Computed values

La2PdCu3Sn4 in C222 by r2SCAN meta-GGA → lattice constant a 6.419 Å, lattice constant b 6.432 Å, lattice constant c 10.57 Å
Rb2Ag2ZrSe2Te2 in C2, Cs substituting for Rb, 1 in 8 by r2SCAN meta-GGA → lattice constant a 6.415 Å, lattice constant b 14.57 Å, lattice constant c 6.407 Å, mean distance from the doped site to its 18 nearest neighbours 4.156 Å, change in volume per atom 0.804 %
Ba1 Fe1 N3 in #12 by r2SCAN meta-GGA → lattice constant a 11.43 Å, lattice constant b 4.585 Å, lattice constant c 7.287 Å, density 4.117 g/cm³, mean distance to the nearest neighbour 1.725 Å, β of the conventional cell 96.29 °
InYGa in P-62m by r2SCAN meta-GGA → lattice constant a 7.441 Å, lattice constant c 4.300 Å, density 6.607 g/cm³, mean distance to the nearest neighbour 2.845 Å, mean distance from Y to its 11 nearest neighbours 3.238 Å
Ba2 La1 Nb1 O6 in #14 by r2SCAN meta-GGA → lattice constant a 6.153 Å, lattice constant b 6.103 Å, lattice constant c 10.54 Å
Bi2 In1 Sb1 Te6, (010) slab, ca. 10 Å thick, in the ordered crystal's own setting by DFT (PBEsol) → lattice constant a 4.422 Å, lattice constant b 22.46 Å, mean distance to the nearest neighbour 3.030 Å, height between the outermost atoms 6.258 Å
W2MoN3 in P-6m2 by DFT (PBEsol) → lattice constant a 2.846 Å, lattice constant c 8.583 Å
V2 W7 in #164, Re_W (next to 1 V and 7 W), 1-in-28 replacement by r2SCAN meta-GGA → lattice constant a 4.416 Å, lattice constant c 8.133 Å, mean distance from the doped site to its 8 nearest neighbours 2.700 Å, change in volume per atom -0.217 %
Hg3PI3 in Pm by r2SCAN meta-GGA → lattice constant a 7.482 Å, lattice constant b 4.536 Å, lattice constant c 7.538 Å
C4 Nb1 Si1 Ti2 in #156, Ge_C (next to 3 Si and 1 Ti), 1-in-16 replacement by r2SCAN meta-GGA → lattice constant a 3.340 Å, lattice constant c 10.96 Å, mean distance from the doped site to its 4 nearest neighbours 2.314 Å, change in volume per atom 4.682 %
Al3 Ir1 in #62 by DFT (PBEsol) → lattice constant a 7.085 Å, lattice constant b 7.634 Å, lattice constant c 4.677 Å
Al1 Cu1 Y1 in #189 by r2SCAN meta-GGA (remark: doubtful: the k-mesh, or the interpolation on it, may be too coarse) → lattice constant a 7.178 Å, lattice constant c 3.832 Å; vs observed: a = 7.042, c = 4.032 Å (polycrystal, X-ray powder diffraction)
As1 B8 N3 P4 in #25, Ge_B (site 1 of 6), 1-in-32 replacement by HSE06 hybrid DFT → lattice constant a 3.020 Å, lattice constant b 6.096 Å, lattice constant c 8.428 Å, mean distance from the doped site to its 2 nearest neighbours 2.006 Å, change in volume per atom 2.079 %
Mn2 Rh3 Sb1 in #164, Fe_Mn, 1-in-12 replacement by DFT (PBEsol) → lattice constant a 4.339 Å, lattice constant c 5.357 Å, mean distance from the doped site to its 14 nearest neighbours 2.822 Å, change in volume per atom -0.139 %
ZnIn11As10Sb2 in Fmm2 by r2SCAN meta-GGA → lattice constant a 8.652 Å, lattice constant b 8.701 Å, lattice constant c 36.93 Å
NiAs-type SnCu in P63/mmc, Ga substituting for Sn, 1 in 16 by r2SCAN meta-GGA → lattice constant a 4.112 Å, lattice constant c 5.026 Å, mean distance from the doped site to its 6 nearest neighbours 2.621 Å, change in volume per atom -1.201 %